Calculated properties

Crystal & Case & Method & Result & experiment \\
\hline
wolframite NiWO$_4$ & spins alternating (001) planes & mBJ & largest spin moment on one atom 1.797 μB & NiWO4 (P2/c): ordered moment 2.25 μB (single crystal, for Ni, single-crystal neutron diffraction) \\
cubic perovskite SrTiO$_3$ & +1.5% biaxial strain in the (001) plane & PET-MAD-S 1.6 (machine-learned potential) & volume 12 Å³/atom & unstrained SrTiO3 (Pm-3m): volume 11.91 Å³/atom (diffraction) \\